DFT results

Compound  Symmetry  Case  Method  Remark  Result  expt.
strontium thioaluminate  Cccm  (011) slab  r2SCAN+rVV10  -  ionization energy 6.8 eV  -
manganese selenogallate  I-4  -  r²SCAN  -  lowest optical vibration at Γ 76 cm⁻¹  -
Nb3Ni2Si  Fd-3m  -  r²SCAN  -  magnetic moment 0.0 μB per atom  -
ScMg3Pt4  Pmma  -  r²SCAN  -  density 11.60 g/cm³; energy above competing phases 7 meV/atom; cohesive energy 5.00 eV/atom; states at Fermi level 0.31 per eV per atom  -
Ta2Nb2AuC3  P63/mmc  -  r2SCAN, for the best-conducting or the mean polarisation  above a zero of ε1 at 0.83 eV that is too damped to count  energy of the lowest plasmon for the best-conducting or the mean polarisation 19.13 eV  -
As16S17  P1  -  r2SCAN+rVV10  -  density 3.38 g/cm³; energy above competing phases 27 meV/atom; cohesive energy 3.21 eV/atom  -
SrLa₂Se₄  I-42d  -  r²SCAN  -  lattice thermal conductivity along a at 300 K by the Boltzmann equation in r2SCAN 1.43 W/(m K); lattice thermal conductivity along b at 300 K by the Boltzmann equation in r2SCAN 1.43 W/(m K); lattice thermal conductivity along c at 300 K by the Boltzmann equation in r2SCAN 1.45 W/(m K); free path beyond which half of the heat is carried at 300 K by the Boltzmann equation in r2SCAN 11.1 nm; mean lattice thermal conductivity with one isotope of each element at 300 K by the Boltzmann equation in r2SCAN 1.45 W/(m K); share of the heat-carrying phonons' scattering that is by four-phonon collisions at 300 K by the Boltzmann equation in r2SCAN 7.3 %  -
YFe6Ga6  Immm  -  r2SCAN+DMFT at 600 K with a fixed double counting  -  resistivity's change with a tenth of the assumed scattering rate 7 %; paramagnet's power factor at 600 K by DMFT 0.2 μW/(cm K²); paramagnet's electronic thermal conductivity at 600 K by DMFT 9.8 W/(m K)  -
W₂Si  Fddd  -  r²SCAN  -  least Grüneisen parameter of a zone-centre line above 50 cm⁻¹ 1.20; highest zone-centre line's Grüneisen parameter 1.62; highest zone-centre line's slope with pressure 2.83 cm⁻¹ per GPa; highest vibration at Γ, without the longitudinal shift 525 cm⁻¹; highest Raman-active line's slope with pressure 2.83 cm⁻¹ per GPa; bulk modulus under hydrostatic pressure 300 GPa  -
CuAl₅Te₈  P-42m  -  r2SCAN+rVV10  -  shear modulus 22 GPa; Young's modulus 56 GPa  -
Ba₅(BO₃)₃(CN)  C222₁  -  AMSET without the carriers' screening of phonons (r2SCAN's bands fitted to HSE06's, with spin-orbit coupling)  -  mobility of holes at 900 K by AMSET 0.0 cm²/(V s); peak power factor with holes at 900 K by AMSET 0.2 μW/(cm K²); Seebeck coefficient with 10¹⁹ holes per cm³ at 900 K by AMSET 556 μV/K; peak figure of merit with holes at 900 K for an assumed lattice 0.02; mobility of holes at 900 K by AMSET along the second-best axis 0.0 cm²/(V s); rate at which polar phonons scatter holes in the pure crystal at 900 K 2638.4 per ps  -
Al₂Sn₄O₁₁  P-1  temperature: 300  HSE06  -  lattice thermal conductivity along c at 300 K by the Boltzmann equation in HSE06 12.61 W/(m K)  -
distrontium rhodate  I4/mmm  -  r2SCAN, with independent particles  -  film's extinction coefficient k at 248 nm 0.87; film's refractive index n at 248 nm 2.51  -
Ba₂RhCu  P6₃/mmc  -  r2SCAN+rVV10, from the Fermi surface  -  mean plasma frequency 2.04 eV  -
L21 Co₂TiAl  -  -  r²SCAN  -  largest atomic moment 1.11 μB; magnetisation 0.00 T; size of the spin polarisation at Fermi level 0.00 %; lead of parallel spins over the best other order -23 meV per magnetic atom  ordered moment = 0.35 μB (for Co), saturation moment per atom = 0.175 μB (L2_1)
Li₄MgAu  P3m1  -  r²SCAN  -  magnetic moment 0.0 μB per atom  -